Calculated properties

Task: estimate the r2SCAN result for the SrMg2N2 (0001) surface (space group P-3m1) (terminated by Mg over N, from the bulk band edges).
Answer: IP 3.34 eV

Task: estimate the HSE06 result for the (100) surface of Ca2BN2F (space group Pnma) (ending in Ca over F, from the bulk band edges).
Answer: IP 3.63 eV

Task: estimate the HSE06 result for the MgBeSi2P4 (110) surface (space group I-4) (terminated by P over BeSi, from the bulk band edges).
Answer: IP 6.32 eV

Q: What does r2SCAN+U+rVV10 give for the (11-20) surface of CsNiI3 (space group P63/mmc) (ending in half a plane of CsNiI over I, from the bulk band edges)?
A: The IP is 5.29 eV.

Q: What does r2SCAN+rVV10 give for the (101) surface of TlAgTe (space group Pnma) (ending in Tl over Tl and Te, from the bulk band edges)?
A: The IP is 4.23 eV.

Q: What does r2SCAN give for the Cu3VTeS3 (0001) surface (space group R3m) (terminated by 3 Cu over 3 S, from the bulk band edges)?
A: The IP is 5.69 eV.

Q: What does r2SCAN give for the (10-17) surface of Ba6SnNb4O18 (space group R-3m) (ending in half a plane of O over Sn, from the bulk band edges)?
A: The IP is 6.04 eV.

Q: What does r2SCAN+U give for the Ti2Si2O7 (110) surface (space group C2/m) (terminated by 2 O over Ti, from the bulk band edges)?
A: The IP is 5.12 eV.

Q: What does r2SCAN give for the (010) surface of Cs2Li2GeO4 (space group P-1) (ending in CsO over Li, from the bulk band edges)?
A: The IP is 3.40 eV.

Q: What does HSE06 give for the (100) surface of parawollastonite (CaSiO3) (space group P21/c) (ending in O over Si, 2 O and O, from the bulk band edges)?
A: The IP is 9.17 eV.

Task: estimate the r2SCAN+rVV10 result for the C3H10N2TeZn (001) surface (space group Pbcm) (terminated by H over H and N, from the bulk band edges).
Answer: IP 4.27 eV

Task: estimate the HSE06 result for the Sr2PtSbO6 (20-1) surface (space group C2/m) (terminated by a half-occupied layer of O over a half-occupied layer of Sb, a half-occupied layer of O and Sr, from the bulk band edges).
Answer: IP 6.68 eV

Task: estimate the r2SCAN+U result for the SrCrF6 (010) surface (space group C2/m) (terminated by 2 F over SrCrF2, from the bulk band edges).
Answer: IP 8.23 eV

Task: estimate the r2SCAN result for the Zn2Si2SbAs3 (11-1) surface (space group C2) (terminated by ZnSiSbAs over ZnAs, from the bulk band edges).
Answer: IP 5.01 eV

Task: estimate the HSE06 result for the (210) surface of Li3PO4 (space group Pnma) (ending in Li over O and Li, from the bulk band edges).
Answer: IP 7.16 eV

Q: What does r2SCAN give for the YBiCu2O2S2 (100) surface (space group P4mm) (terminated by YCuOS over BiCuOS, from the bulk band edges)?
A: The IP is 4.58 eV.

Task: estimate the HSE06 result for the barium divanadate (010) surface (space group P-1) (terminated by O over O, O, O and BaO, from the bulk band edges).
Answer: IP 8.11 eV

Q: What does HSE06 give for the (110) surface of AgAlTeS (space group Cc) (ending in Ag over Te, from the bulk band edges)?
A: The IP is 5.72 eV.

Q: What does r2SCAN give for the strontium tin oxide (101) surface (space group Imma) (terminated by O over Sn2O2, from the bulk band edges)?
A: The IP is 6.05 eV.
Experimentally, SrSnO3 (Pnma) has an ionisation energy of 8.024 eV (film, 11 nm, in situ UPS).

Q: What does HSE06 give for the CuGaTeS (011) surface (space group I2_12_12_1) (terminated by S over Ga, from the bulk band edges)?
A: The IP is 5.67 eV.

Q: What does r2SCAN give for the lead titanium oxide (011) surface (space group P2_1/m) (terminated by Pb over O, from the bulk band edges)?
A: The IP is 5.79 eV.
In experiments on PbTiO3 (P4mm), the ionisation energy is 6.9 eV (valence band maximum relative to vacuum).

Q: What does HSE06 give for the ZnInAsTe (11-20) surface (space group R3m) (terminated by ZnInAsTe over ZnInAsTe, from the bulk band edges)?
A: The IP is 5.43 eV.

Task: estimate the HSE06 result for a (100) slab of anapaite (Ca2Fe(PO4)2·4H2O) (terminated by O over H, from the bulk band edges).
Answer: IP 5.56 eV

Q: What does HSE06 give for the Zn3BeSe4 (110) surface (space group P-43m) (terminated by Se over 2 Zn, from the bulk band edges)?
A: The IP is 6.28 eV.

Task: estimate the HSE06 result for the KTlBr4 (101) surface (space group Pnna) (terminated by K over Br, from the bulk band edges).
Answer: IP 6.82 eV

Task: estimate the r2SCAN result for the SrFe2OS2 (021) surface (space group Pmmn) (terminated by S over FeO, S and Fe, from the bulk band edges).
Answer: IP 4.15 eV

Task: estimate the r2SCAN result for the CaBi2O6 (10-11) surface (space group P-31m) (terminated by O over O and Bi, from the bulk band edges).
Answer: IP 7.72 eV

Task: estimate the HSE06 result for the In6MoO12 (11-20) surface (space group R-3) (terminated by In over O, O, In and O, from the bulk band edges).
Answer: IP 6.73 eV

Task: estimate the r2SCAN+rVV10 result for the antimony(III) phosphate (001) surface (space group P2_1/m) (terminated by Sb over 2 O, from the bulk band edges).
Answer: IP 6.41 eV

Task: estimate the HSE06 result for the (10-1) surface of Cu2WO5 (space group C2/m) (ending in O over O, from the bulk band edges).
Answer: IP 8.07 eV

Task: estimate the r2SCAN result for the cubic perovskite strontium metasilicate (211) surface (terminated by a half-occupied layer of O over SrSiO, from the bulk band edges).
Answer: IP 6.29 eV

Task: estimate the r2SCAN result for the Y11Nb3O24 (-112) surface (space group P1) (terminated by O over 3 O, from the bulk band edges).
Answer: IP 6.46 eV